At the DFT (LDA) level, ordered W0.5Mo0.5Te2 (P-3m1, #164) ((0001) in-plane biaxial strain of +1.6%) shows a harmonic mean of the directional hole effective masses of 1.346 m0.
According to DFT-PBE, ordered PtSi0.5Ge0.5 (Pmc2_1, #26) (uniaxial strain ∥ [100]: -0.75%) has a d_max from Si to its first coordination shell of 2.985 Å and a mean lateral strain ε_lat of 0.282 %.
At the GFN1-xTB (tight binding) level, Mo3ReS5Se3 (Pm, #6) ((001) in-plane biaxial strain of +1.5%) (remark: doubtful: it relaxed to a cell whose proportions differ from the given one's by over 8%) shows a computed band gap E_g of 0.0 eV.
According to DFT-PBE, ordered Ga0.25Al0.75N (P-43m, #215) ((001) in-plane biaxial strain of +2%) has a computed band gap E_g of 3.1 eV. When Ga0.25Al0.75N (alloy, P63mc) is measured, the band gap is 5.2 eV (film, doped, 295 K, photoluminescence).
According to PET-OMat-S (machine-learned potential), Fe2CoSi (P4/mmm) has a ΔH_f of -0.3 eV per atom.
At the WC level, L12 Ni3Pd shows a cell volume per atom of 12 A^3/atom.
According to DFT (LDA), BaSrZr2O6 (P4/mmm, #123) (+4.5% [100]/[001] shear strain) (remark: doubtful) has a harmonic mean of the directional hole effective masses of 1.232 m0.
At the DFT (LDA) level, Ir2Au2Ga3Sn3 (Pm, #6) shows an average distance from the Sn site to its first coordination shell of 3.111 Å.
According to DFT-PBEsol, Pt2InP (Pmn2_1, #31) (uniaxial strain ∥ [001]: -2%) has a cell volume per atom of 17 A^3/atom.
At the DFT-PBE level, Ba3Ti2SnO9 (Pmm2, #25) shows a computed band gap E_g of 1.9 eV.
At the DFT-PBEsol level, AgAuSn (I4/mmm) (-1.5% uniaxial strain along [110]) shows a N(E) within ~0.2 eV of E_F of 0.347 states/eV per atom and a stress along the uniaxial loading direction (positive for tension) of -1.146 GPa.
At the DFT-PBE level, ordered CdTe0.75Se0.25 (P-43m, #215) ((111) in-plane biaxial strain of +1%) shows a total energy per atom referenced to zero strain of 1.167 meV/atom and an avg. in-plane stress (+ = tension) of 0.661 GPa.